We ran r2SCAN+rVV10 on As4MgSn2Zn in I-4 and found that its electron mass (in the ab plane) is 0.064 m_e and its electron mass (along c) is 0.064 m_e.

We ran DFT-r2SCAN on CuNiSeS in R3m and found that its mean Bader basin volume (Cu) is 13.1 Å³, its mean Bader basin volume (Ni) is 13.0 Å³, its mean Bader basin volume (Se) is 24.6 Å³ and its mean Bader basin volume (S) is 22.0 Å³.

We ran DFT-r2SCAN on Ba2Au3ZnGa4 in P-4m2 and found that its density is 8.88 g/cm³ and its hydrostatic bulk modulus is 65.5 GPa.

When Cs3TaTe4 in I-43m is calculated with r2SCAN+rVV10 shifted to the HSE06 gap, the refractive index at long wavelengths is 2.25, the electronic permittivity is 5.06, the refractive index at 589 nm is 2.61, the onset of direct absorption at 1 per μm is 2.22 eV, the calculated onset above band gap is 0.00 eV and the onset of direct absorption at 10 per μm is 2.61 eV.

When F8RaSr3 in Pm-3m is calculated with DFT-r2SCAN, the formation energy is -4.17 eV/atom.

When Zr2InSb3 in P-4m2 is calculated with DFT-r2SCAN, the formation energy is -0.58 eV/atom.

We ran DFT-r2SCAN on IrN2Ti4 in Cmcm and found that its colour CIELAB (L*) is 79, its colour CIELAB (a*) is 1, its colour CIELAB (b*) is 5 and its colour CIELAB (C*) is 5.

We ran DFT-r2SCAN on La11Zn4Al9 in Cmmm and found that its states at the Fermi level per eV per atom of its element (La 5d) is 0.79, its states at the Fermi level per eV per atom of its element (La 4f) is 0.084, its states at the Fermi level per eV per atom of its element (Zn 3d) is 0.017 and its states at the Fermi level per eV per atom of its element (Al 3p) is 0.30.

When AlBa2Ge2 in Ibam is calculated with DFT-r2SCAN, the absorption of a small sphere in water (400 to 700 nm) is 14 μm²/μm³ and the absorption of a small sphere in water (700 to 1350 nm) is 7.4 μm²/μm³.

We ran r2SCAN+U on Ba2MgMo4O22Se4 in P1 and found that its elastic constant (C24) is -7.9 GPa, its elastic constant (C25) is -0.6 GPa, its elastic constant (C26) is -2.2 GPa, its elastic constant (C34) is -0.8 GPa, its elastic constant (C35) is 5.7 GPa and its elastic constant (C36) is -2.8 GPa.

We ran DFT-r2SCAN on Au2Pd9Sb in P4/mmm and found that its states at the Fermi level is 0.75 per eV per atom.

When FeSSb in Pbca is calculated with DFT-r2SCAN, the volume is 16.3 Å³/atom. Measurements on FeSSb (P21/c) find a volume of 16.63 Å³/atom (diffraction).